Computed values

PBEsol+DMFT predicts that chromium oxide trifluoride (space group #76) has a maximum PM-phase persistent d-shell moment of 1.078 Bohr magnetons and a largest unscreened (instantaneous) d-shell local moment of 1.780 Bohr magnetons.
optB88-vdW predicts that Mo2NbReS8 (space group #25) has a D(E) averaged from about 0.4 eV below to about 0.4 eV above EF of 0.394 states/eV per atom.
r2SCAN+SOC gives As4La2ScZr (space group #10) a D(E) averaged from about 0.4 eV below to about 0.4 eV above EF of 0.281 states/eV per atom.
WC gives the (010) surface plane of Cl4HgK2 (space group #12) (10.4 Å film) a calculated minimum vertical band gap of 2.863 eV.
OFR2 gives a neutral Ca interstitial (Ca_{i}) in CaCuSn (space group #62) (24-atom cell) a D(E) averaged from about 0.4 eV below to about 0.4 eV above EF of 0.443 states/eV per atom.
LDA+U gives the (010) surface plane of F4LiMn (space group #14) (4.6 Å film) a largest local spin magnetic moment μ_spin of 3.745 Bohr magnetons.
r2SCAN+D3(BJ)-ATM predicts that a substitutional Sb impurity at the Zn site (SbZn) in copper zinc silicon selenide (space group #31) (1 in 4) (remark: doubtful: it includes the strain energy of another functional's geometry) has a substitutional energy of 2.87 eV.
r2SCAN predicts that the (110) surface plane of AuNi3Zn2 (space group #123) (5.9 Å film) has a specific surface energy of 1.64 J m⁻².
HSE06 gives CaGa2Ni2 (space group #139) a D(E) averaged from about 0.2 eV below to about 0.2 eV above EF of 0.433 states/eV per atom.
LAK gives a neutral vacancy on the Zr sublattice (VZr) in Mg2O4Zr (space group #12) (42-atom cell) a net magnetic moment of the simulation cell (spin only) of 4 Bohr magnetons and a largest local spin magnetic moment μ_spin of 0.708 Bohr magnetons.
r2SCAN gives CaGa6Ni (space group #123) (remark: doubtful: the average over energy may be far from the value at the Fermi level itself, and can even change the other way) a D(E) averaged from about 0.4 eV below to about 0.4 eV above EF of 0.259 states/eV per atom.
r2SCAN gives HfMgMnSe4 (space group #74) a largest local spin magnetic moment μ_spin of 4.355 Bohr magnetons.
In experiments on undoped AlH3 (R-3c), the optical gap is 3.72 eV (powder, UV-vis diffuse reflectance absorption edge). HSE06 predicts that a neutral vacancy on the Al sublattice (VAl) (site 1 of 2) in alane (space group #63) (72-atom cell) has a calculated widest DOS gap near the Fermi level EF of 3.590 eV and a calculated energy separation between the highest filled and lowest empty states of 0.000 eV.
PBEsol predicts that Ge2InPd7 (space group #139) (remark: without LO-TO splitting) has a top zone-centre optical mode of 246 cm⁻¹.
PBEsol predicts that a substitutional Sn impurity at the Sc site (SnSc) in KO6ScTi2 (space group #15) (1 in 4) has a net magnetic moment of the simulation cell (spin only) of 1 Bohr magnetons and a largest local spin magnetic moment μ_spin of 0.136 Bohr magnetons.
HSEsol predicts that the (11-20) surface plane of Cu4P2Sc (space group #166) (5.9 Å film) has a work function Φ of 4.58 eV.
rev-vdW-DF2 gives Hf2S3Se4Ta2Te (space group #8) an average volume per atom of 22.9 Å³/atom.
Experimentally, BaO (Fm-3m) has an electron affinity of 0.57 eV (powder, quoted from Tsou and Hensley). PBEsol gives the (10-10) surface of BaO (space group P63/mmc) (3.9 Å film) a CBM depth below vacuum of 1.08 eV.
OFR2 predicts that Ca2Pd2Au3 (space group C2/m) (remark: doubtful: it includes the strain energy of another functional's geometry) has a formation energy per atom of -0.63 eV per atom.
PET-OMat-S (machine-learned potential) predicts that Al2As6Ga6NP (space group #38) has a bulk modulus K of 70 GPa.
PBEsol gives the (001) surface plane of CsSe2TeTl (space group #12) (9.0 Å film) a specific surface energy of 0.13 J m⁻².
HSE06 gives the (11-20) surface of RhTeS2 (space group R-3m) (8.8 Å film) a work function Φ of 4.83 eV.
rVV10 gives a sheet of GeScTe3 (space group #11) (1 layer) a formation energy per atom of -0.50 eV per atom.
HSEsol gives Hf3TiSe8 (space group P2/m) a calculated electronic band gap of 0.66 eV.